First-principles data

BaHfN2 (space group R3m), (0001) in-plane biaxial strain of +2.4%
functional: DFT-PBEsol
lattice parameter a: 3.722 Å
unit-cell parameter c: 20.05 Å
mass density: 7.120 g cm⁻³
mean NN distance: 2.141 Å
distance from barium to the closest atom in its first coordination shell: 2.507 Å
longest Ba–neighbour distance in the first coordination sphere: 2.507 Å

LaNiSi (space group I41md), (001) in-plane biaxial strain of -3%
functional: DFT (LDA)
lattice parameter a: 3.990 Å
unit-cell parameter c: 14.08 Å
mass density: 6.689 g cm⁻³
mean NN distance: 2.560 Å
distance from nickel to the closest atom in its first coordination shell: 2.314 Å
longest Ni–neighbour distance in the first coordination sphere: 2.348 Å
observed: unstrained LaNiSi (I41md): a = 4.18, c = 14.078 Å (powder XRD)

Ba2SrPbHf4O12 (space group I4/mmm)
functional: DFT-r2SCAN
lattice parameter a: 5.852 Å
unit-cell parameter c: 16.55 Å
mass density: 8.646 g cm⁻³
mean NN distance: 2.233 Å
distance from barium to the closest atom in its first coordination shell: 2.926 Å
longest Ba–neighbour distance in the first coordination sphere: 2.956 Å

antifluorite dimagnesium plumbide
functional: DFT-PBE
lattice parameter a: 6.914 Å
mass density: 5.140 g cm⁻³
mean NN distance: 2.994 Å
distance from lead to the closest atom in its first coordination shell: 2.994 Å
longest Pb–neighbour distance in the first coordination sphere: 2.994 Å
observed: a = 6.836 Å (300 K), density 5.1 g/cm³ (antifluorite)

Hf2Zr3CN4 (space group I4mm), +1% uniaxial strain along [110]
functional: DFT-PBE
lattice parameter a: 3.259 Å
unit-cell parameter c: 22.99 Å
mass density: 9.501 g cm⁻³
mean NN distance: 2.273 Å
distance from zirconium to the closest atom in its first coordination shell: 2.289 Å
longest Zr–neighbour distance in the first coordination sphere: 2.351 Å

ordered Cd0.5Zn0.5S (space group Pm), (001) in-plane biaxial strain of -0.75%
functional: DFT-PBEsol
lattice parameter a: 6.808 Å
unit-cell parameter b: 3.910 Å
unit-cell parameter c: 13.24 Å
mass density: 4.625 g cm⁻³
mean NN distance: 2.375 Å
distance from cadmium to the closest atom in its first coordination shell: 2.465 Å

ordered Sn0.5Ge0.5Te (space group R3m)
functional: DFT-PBE
lattice parameter a: 4.370 Å
unit-cell parameter c: 22.18 Å
mass density: 6.065 g cm⁻³
mean NN distance: 2.977 Å

Li4Co3NiO8 (space group R-3m)
functional: PBE+U
lattice parameter a: 5.697 Å
unit-cell parameter c: 14.17 Å